According to DFT (r2SCAN), Cu$_2$AgScF$_8$ (No. 82) ((001) biaxial strain, ε = +1.2%) has a maximum spin magnetic moment on a single atom of 0.767 μB, a strain energy of 1.783 meV per atom and an average in-plane normal stress (+ tensile, − compressive) of 1.946 GPa.
According to HSE06+SOC, MnRb$_2$Cl$_6$ (No. 225) (parallel spin alignment) has a maximum spin magnetic moment on a single atom of 3.243 μB and a largest absolute orbital contribution to an atom's magnetic moment of 0.003 μB.
According to DFT-PBEsol, TaMoTiO$_6$ (No. 163) (uniaxial [11-20] strain of +1.5%) has a maximum spin magnetic moment on a single atom of 2.104 μB, a strain energy of 2.014 meV per atom and a uniaxial normal stress (compression negative) of 4.082 GPa.
According to DFT (r2SCAN), ilmenite-type MnGeO3 (R-3) (-1% biaxial strain in the (0001) plane) has a maximum spin magnetic moment on a single atom of 4.499 μB, a strain energy of 2.856 meV per atom and an average in-plane normal stress (+ tensile, − compressive) of -4.139 GPa. As measured, unstrained MnGeO3 (R-3) has an ordered moment of 4.6 μB (for Mn, 4.2 K, time-of-flight neutron powder diffraction).
According to WC, AlRuCrHf (No. 216) (parallel spin alignment) has a maximum spin magnetic moment on a single atom of 2.664 μB.
At the hybrid DFT (HSE06) level, IrNa$_2$F$_6$ (No. 162) (at 15 GPa) shows a maximum spin magnetic moment on a single atom of 0.779 μB.
At the DFT (r2SCAN) level, Ba2LuRuO6 (Fm-3m) shows a maximum spin magnetic moment on a single atom of 2.037 μB. Experimentally, it has an ordered moment of 2.06 μB (powder, for Ru, neutron diffraction).
At the DFT (LDA) level, RhSeSO8 (Cm) (at 2 GPa) shows a maximum spin magnetic moment on a single atom of 0.524 μB.